Simulation summary

HSE06 predicts that rhombohedral Se₃Te₄Zn₇ (space group R3m) has a calculated E_g (direct) of 1.432 eV and a directional harmonic mean hole mass ⟨1/m_h*⟩⁻¹ of 0.317 m_e.

LDA (VWN) predicts that orthorhombic Al₂GaP₃ (space group Cmc2₁) has a calculated E_g (direct) of 1.664 eV.

TASK predicts that trigonal PtS₆Zr₂ (space group P-3m1) (under uniaxial strain of +3% in the [1-100] direction) has a calculated E_g (direct) of 1.779 eV.

PBEsol gives K2Na2TiTe4 (space group C222) (-1% biaxial strain in the (100) plane) a calculated E_g (direct) of 1.091 eV.

HSE06 gives cubic Ba₂Se₆TiZr (space group Fm-3m) a calculated E_g (direct) of 0.284 eV.

evGW0@PBEsol predicts that orthorhombic Mg₂O₃Sr (space group Immm) has a calculated E_g (direct) of 5.523 eV.

LDA predicts that rhombohedral N₈Si₃Zr₃ (space group R-3m) has a calculated E_g (direct) of 1.400 eV.

r²SCAN+D3(BJ) gives orthorhombic Cu₂S₂SeSi (space group Imm2) (cell parameters taken from Cu₂GeS₂Se) a calculated E_g (direct) of 0.456 eV.

Measurements on unstrained CuGaSe2 (I-42d) find a band gap of 1.7 eV (experimental value quoted from Samanta). HSE06 predicts that tetragonal CGSe (CuGaSe₂) (space group I-42d) (cell parameters taken from CuInSe₂) has a calculated E_g (direct) of 0.975 eV.

HSE06 predicts that Cu2GeS2Te (space group Imm2) (at 12 GPa) has a calculated E_g (direct) of 1.626 eV.

r²SCAN+rVV10 gives monoclinic Br₂ISc (space group C2/m) (P = 2 GPa) a calculated E_g (direct) of 2.113 eV.

Experimentally, unstrained GaTe (layered, C2/m) has a band gap of 1.8 eV (0 K). HSEsol predicts that monoclinic gallium monotelluride (space group C2/m) (under uniaxial strain of +3% in the [010] direction) has a calculated E_g (direct) of 1.345 eV.

LMBJ gives Rb2CaCl2I2 (space group I4/mmm) (at 6 GPa) a calculated E_g (direct) of 4.890 eV.

evGW@r²SCAN gives rhombohedral CsI₆InRb₂ (space group R3) (cell parameters taken from CsRb₂YI₆) a calculated E_g (direct) of 4.720 eV.

r²SCANh gives cubic AsCs₂Rb (space group Fm-3m) a calculated E_g (direct) of 1.800 eV.

rSCAN gives TiSi2C3 (space group P3m1) (at 10 GPa) a calculated E_g (direct) of 1.514 eV.